DFT results

1. intermetallic SrLa2Ga3 (No. 123): HSE06 theoretical band-gap energy 0.00 eV
2. intermetallic HfZr4Ga (No. 123): r²SCAN theoretical band-gap energy 0.00 eV
3. MgBeGe2As4 (No. 82): revTPSS theoretical band-gap energy 0.71 eV
4. BaPdTe2O6 (No. 15): SCAN0 theoretical band-gap energy 4.41 eV
5. intermetallic Au3Cu2 (No. 12): HSE06 theoretical band-gap energy 0.00 eV
6. PbO (P213): HSE06 theoretical band-gap energy 3.14 eV [measured: PbO (tetragonal alpha-PbO, P4/nmm): band gap 1.9 eV (optical measurement)]
7. Ba3Sr3As2PBr3 (No. 8): BEEF-vdW theoretical band-gap energy 1.47 eV
8. CsAuF6 (cesium gold fluoride) (No. 166): CAM-B3LYP theoretical band-gap energy 8.09 eV